Calculated properties

In the lab, RuSi (P213) shows a band gap of 0.26 eV (electrical transport).
Q: What does GLLB-SC give for FeSi-type RuSi?
A: The theoretical direct gap E$_g$,dir is 0.435 eV.

Task: estimate the HSE06 result for Ca$_2$ScTaO$_6$ (P4/mmm, No. 123).
Answer: theoretical direct gap E$_g$,dir 3.537 eV

Q: What does HSE06 give for an ultrathin sheet of GeBi$_2$STe$_3$ (+1.5% uniaxial strain in its plane, at right angles to a shortest lattice vector)?
A: The theoretical direct gap E$_g$,dir is 0.651 eV.

Q: What does PBE give for LaYBr$_3$Cl$_3$ (P-6, No. 174) (+2.25% biaxial strain in the (0001) plane, other dimensions held)?
A: The theoretical direct gap E$_g$,dir is 3.335 eV.

Task: estimate the LAK result for BaSr$_2$Sn$_3$O$_9$ (P-3m1, No. 164).
Answer: theoretical direct gap E$_g$,dir 2.756 eV

In experiments on Pb2ScNbO6 (alloy, Pm-3m), the band gap is 3.2 eV (optical absorption edge).
Task: estimate the HSEsol result for Pb$_2$ScNbO$_6$ (P4/mmm, No. 123).
Answer: theoretical direct gap E$_g$,dir 2.328 eV

Q: What does HSE06@PBE give for HfSnO$_4$ (P-3m1, No. 164) (-2% biaxial strain in the (0001) plane)?
A: The theoretical direct gap E$_g$,dir is 4.223 eV.

Task: estimate the HSE06 result for BaPbSn2O6 (Amm2) (+1% biaxial strain in the (001) plane, other dimensions held).
Answer: theoretical direct gap E$_g$,dir 3.112 eV